Crystal; Symmetry; Case; Functional; Remark; Result; experiment
Cs₂BiF₆; P3̄m1, no. 164; Fᵢ×, 27-atom supercell, referenced to the pure elements; r2SCAN+D3(BJ)-ATM+SOC; doubtful: it includes the strain energy of another functional's geometry; energy of formation -1.77 eV; -
CrAlSe₃; Cmc2₁, no. 36; sheet, 1-layer slab; DFT-r2SCAN; -; magnetic moment 0.60 Bohr magnetons per atom; -
In₂Te₅; C2/m, no. 12; V_Te× (next to 4 Te), 35-atom supercell; HSE06+D3(BJ); -; "theoretical largest Eg near the Fermi energy 0.439 eV; theoretical energy of the lowest unoccupied state relative to the highest occupied state 0.439 eV; net spin magnetisation per cell 2 μB; highest spin magnetic moment among all atomic sites 0.302 μB"; -
Zn₂Si₂As₃P; C2, no. 5; -; PET-OMAD-S (machine-learned potential); -; "VRH shear modulus G 45.19 GPa; aggregate Young's modulus Y (VRH) 113.2 GPa; ΔH_mix relative to ZnSiP₂ (I4̄2d) and ZnSiAs₂ (I4̄2d) 3.049 meV atom⁻¹; Poisson's ratio (Voigt–Reuss–Hill average) 0.253; polycrystalline longitudinal sound velocity 5.541 km/s; shear sound speed (polycrystalline) 3.188 km/s"; -
(0001)-oriented Cu₂Sn₃ surface; R3̄c, no. 167; 5.2 Å slab; DFT-r2SCAN; -; "average nearest-neighbour interatomic distance 2.511 Å; slab thickness between the outermost nuclei 3.906 Å; smallest interatomic separation 2.410 Å"; -
Hf₄Mn₂FeCo₅; C2/m, no. 12; -; DFT-r2SCAN; -; magnetic moment 1.00 Bohr magnetons per atom; -
AgSbS2; Pnma; Pb substituting for Sb, 1 in 8; DFT (LDA); doubtful: it includes the strain energy of another functional's geometry; substitutional energy 0.23 eV; -
BaSr2AlO4F; I4/mcm; In substituting for Sr, 1 in 8; r2SCAN+D3(BJ)-ATM; -; "net spin magnetisation per cell 1 μB; highest spin magnetic moment among all atomic sites 0.226 μB"; -
TaPt₂SSe₅; Cm, no. 8; V_Ta×, 36-atom supercell; r2SCAN+rVV10; -; electronic density of states near the Fermi level (within about 0.4 eV) 0.194 states/eV per atom; -
HfTaNb; P3m1, no. 156; -; DFT-PBEsol; -; "c13 108.5 GPa; c33 243.9 GPa; c44 49.09 GPa; Poisson's ratio (Voigt–Reuss–Hill average) 0.364; polycrystalline longitudinal sound velocity 4.074 km/s; shear sound speed (polycrystalline) 1.886 km/s"; -
WPt₉Cu₂; P4/mmm, no. 123; Ni_Cu, substitution level 1/8; DFT-r2SCAN; -; "lattice constant a 3.897 Å; c 11.62 Å; mean distance between the dopant and its 12 nearest neighbours 2.747 Å; per-atom volume change ΔV/V0 -0.006 %"; -
(111)-oriented L12 MnPd₃ surface; Pm3̄m, no. 221; 11.1 Å slab; DFT (LDA); -; work function Φ 5.23 eV; -
(100)-oriented AuInTe₂ surface; P2₁, no. 4; 6.8 Å slab; PET-MAD-S 1.6+D3(BJ) (machine-learned potential); -; surface energy 0.23 J/m2; -
antifluorite Mg2Ge; Fm-3m; Ag substituting for Mg, 1 in 16; DFT-r2SCAN; doubtful: the moment doesn't fit the electron count, so bands are partly filled on this k-mesh; "net spin magnetisation per cell 0.775 μB; highest spin magnetic moment among all atomic sites 0.060 μB"; -
(010)-oriented FrAgS surface; Cmcm, no. 63; 13.7 Å slab; r2SCAN+SOC; -; EA 1.90 eV; -
CrMoC; Ima2, no. 46; -; DFT (LDA); -; electronic density of states near the Fermi level (within about 0.4 eV) 0.824 states/eV per atom; -
Rb2CrCl4; I4/mmm; (100) surface, 5.0 Å film; DFT-PBEsol; -; EA 3.63 eV; -
Fe₂Pt₂Ni₃; I4/mmm, no. 139; Pb_Pt, substitution level 1/10; DFT-PBEsol; -; "electronic density of states near the Fermi level (within about 0.4 eV) 1.229 states/eV per atom; spin polarization near EF -47.89 %; net spin magnetisation per cell 38.34 μB; highest spin magnetic moment among all atomic sites 2.760 μB"; -
(112̄0)-oriented Nb₃VN₄ surface; P3m1, no. 156; 6.2 Å slab; DFT-r2SCAN; -; "average nearest-neighbour interatomic distance 1.940 Å; slab thickness between the outermost nuclei 5.003 Å; smallest interatomic separation 1.783 Å"; -
ferroelectric CsH₂AsO₄; -; S_O (site 1 of 2), substitution level 1/16; MN15-L; -; "theoretical largest Eg near the Fermi energy 3.347 eV; theoretical energy of the lowest unoccupied state relative to the highest occupied state 3.347 eV"; -
Pb₆Se₅Te; Pmmm, no. 47; As_Se (site 2 of 3), substitution level 1/20; DFT-r2SCAN; -; "lattice constant a 4.395 Å; length of lattice vector b 6.241 Å; c 13.21 Å; mean distance between the dopant and its 6 nearest neighbours 3.001 Å; per-atom volume change ΔV/V0 -0.758 %"; -
ZrPd₂In; P4/mmm, no. 123; -; vdW-DF3-opt2; doubtful: it includes the strain energy of another functional's geometry; enthalpy of formation -0.61 eV/atom; -
Pt₂CuAl; P4/mmm, no. 123; Sn_Cu, substitution level 1/8; DFT-HSE06; doubtful: it includes the strain energy of another functional's geometry; substitutional energy 0.31 eV; -
Zr₅P₂Se₄; C2/m, no. 12; Hf_Zr (site 1 of 3), substitution level 1/15; HSE06+D3(BJ); -; substitutional energy 0.54 eV; -
NaSr2TlCl6; R3; -; DD-r2SCANH; -; "theoretical largest Eg near the Fermi energy 7.221 eV; theoretical energy of the lowest unoccupied state relative to the highest occupied state 7.221 eV"; -
AgAlO2; Pna21; Zr substituting for Al, 1 in 8; DFT-HSE06; -; "theoretical largest Eg near the Fermi energy 2.085 eV; theoretical energy of the lowest unoccupied state relative to the highest occupied state 0.000 eV"; AgAlO2 (Pna21): optical gap 2.95 eV (at an unstated temperature, on a powder)
(110)-oriented RbAgC₂ surface; P4/mmm, no. 123; 15.8 Å slab; DFT-PBEsol; -; valence band maximum below the vacuum level 5.03 eV; -
Ag₂TeS; P1, no. 1; Zn_Ag (site 3 of 4), substitution level 1/16; DFT-r2SCAN; doubtful: it includes the strain energy of another functional's geometry; substitutional energy -0.18 eV; -
Ga₂AlBN₄; P4̄2m, no. 111; Nᵢ×, 32-atom supercell; AK13; -; "theoretical largest Eg near the Fermi energy 2.013 eV; theoretical energy of the lowest unoccupied state relative to the highest occupied state 2.013 eV"; -
chalcopyrite AgInS2; I-42d; Cr substituting for In, 1 in 10; r2SCAN+rVV10; -; "net spin magnetisation per cell 3 μB; highest spin magnetic moment among all atomic sites 2.885 μB"; -
(100)-oriented BaRhIrSn₂ surface; I4̄m2, no. 119; 8.9 Å slab; r2SCAN+SOC; -; surface energy 0.97 J/m2; -
Hf₂SnSe₆; C2/m, no. 12; -; HSE06+D3; -; mean spacing of neighbouring layers 6.373 Å; -